DFT-PBEsol predicts that WTaO4 (Pmmm, no. 47) has a cell volume per atom of 11.4 Å³ per atom.
vdW-DF-C09 gives tungsten carbide (R3m, no. 160) (-1.2% isotropic strain within the (0001) plane) a cell volume per atom of 10.2 Å³ per atom. In the lab, unstrained WC (P-6m2) shows a volume of 10.38 Å³/atom (300 K, diffraction).
DFT-PBEsol predicts that Sr2ScNbO6 (P4/mmm) has a cell volume per atom of 13.1 Å³ per atom.
PBEsol+D3 gives selenium monosulfide (P1, no. 1) (33% unlike-species pairs, P1 ordering) a cell volume per atom of 22.2 Å³ per atom.
DFT-PBE predicts that HfGeSi2O8 (P1) has a cell volume per atom of 10.3 Å³ per atom.
PET-OMAD-S (machine-learned potential) predicts that hcp Ta (P63/mmc) has a cell volume per atom of 18.1 Å³ per atom. Experiment gives Ta (P-421m) a volume of 18.41 Å³/atom (diffraction).
DFT-PBE gives NbScSr4O8 (C2/m, no. 12) (under uniaxial strain of +1% in the [010] direction) a cell volume per atom of 15.1 Å³ per atom.
rVV10 predicts that 2H-NbTe2 (P63/mmc) has a cell volume per atom of 28.3 Å³ per atom. When NbTe2 (C2/m) is measured, the volume is 26.20 Å³/atom (diffraction).